First-principles data

crystal & symmetry & theory & remark & magnetic moment [μB per atom] & measured \\
\hline
L21 Co$_2$TiGa & - & B3LYP & in its own antiferromagnetic order & 0.0 & saturation moment per atom 0.1875 μB \\
orthorhombic potassium monoferrite (KFeO$_2$) & Pbca & r²SCAN0 & in its own antiferromagnetic order & 0.0 & - \\
cubic Fe2 Ga1 Mn1 & Fm$\bar{3}$m & r²SCANh & in its own antiferromagnetic order & 0.0 & - \\
zircon-type ytterbium(III) phosphate & - & vdW-DF-cx & - & 0.2 & - \\
hexagonal holmium manganite (HoMnO$_3$) & P6$_3$cm & PBE0 & 4f moments left out & 0.3 & - \\
orthorhombic yttrium barium cuprate & - & HSEsol & - & 0.0 & - \\
C14 Laves phase NbFe$_2$ & P6$_3$/mmc & optB88-vdW & - & 0.1 & - \\
pyrite-type manganese ditelluride & Pa$\bar{3}$ & B3LYP & in its own antiferromagnetic order & 0.0 & - \\
hexagonal Mn3 Sn1 & P6$_3$/mmc & r²SCAN+D3 & in its own antiferromagnetic order & 0.0 & - \\
α-nickel sulphide & - & AM05 & - & 0.0 & - \\
palladium (Pd) & - & BEEF-vdW & - & 0.4 & - \\
EuVO4 & I41/amd & r²SCAN+D4 & - & 1.0 & - \\
magnetoplumbite (lead hexaferrite) & - & PBE+U & - & 0.6 & saturation moment per atom 0.625 μB (magnetoplumbite, crystal-oriented sample, extrapolated to 0 K and infinite field) \\
orthorhombic Ba2 Gd1 In1 Te5 & Cmc2$_1$ & BLYP & in its own antiferromagnetic order & 0.0 & - \\
hexagonal Pd$_2$Ge & P$\bar{6}$2m & BLYP & - & 0.0 & - \\
cubic ytterbium(III) phosphide (YbP) & Fm$\bar{3}$m & SCAN & in its own antiferromagnetic order & 0.0 & - \\
B1 iron monoxide & - & r²SCAN+U & in its own antiferromagnetic order & 0.0 & - \\
h-lutetium manganite & P6$_3$cm & B3LYP & - & 0.3 & - \\
santarosaite (copper(II) metaborate) & - & PBEsol & in its own antiferromagnetic order & 0.0 & - \\
C16 Zr2Ni & I4/mcm & B3LYP & - & 0.0 & - \\
orthorhombic Au2 V1 & Cmcm & revPBE & in its own antiferromagnetic order & 0.0 & - \\
LaFe4Sb12 & Im-3 & HSE06 & in its own antiferromagnetic order & 0.0 & - \\
trigonal barium nickel tantalate (Ba$_3$NiTa$_2$O$_9$) & P$\bar{3}$m1 & PBE & in its own antiferromagnetic order & 0.0 & - \\
orthorhombic Gd1 Ni1 & Cmcm & r²SCAN+D3 & - & 3.7 & saturation moment per atom 3.6 μB (orthorhombic CrB type, earlier magnetization measurement) \\
1T-nickel ditelluride & P$\bar{3}$m1 & PBE+U & - & 0.3 & - \\
C15 HfMo$_2$ & - & HSE06 & - & 0.0 & - \\
La3Si2 & P4/mbm & HSEsol & - & 0.1 & - \\
tetragonal Eu1 Ir2 Si2 & I4/mmm & optB88-vdW & - & 1.4 & - \\
rock-salt VO & Fm-3m & r²SCAN+rVV10 & in its own antiferromagnetic order & 0.0 & - \\
marcasite-type iron diselenide & - & HSE06 & - & 0.0 & - \\
half-Heusler GdPdBi & - & r²SCAN0 & in its own antiferromagnetic order & 0.0 & - \\
pyrite-type nickel diselenide & - & HSEsol & in its own antiferromagnetic order & 0.0 & - \\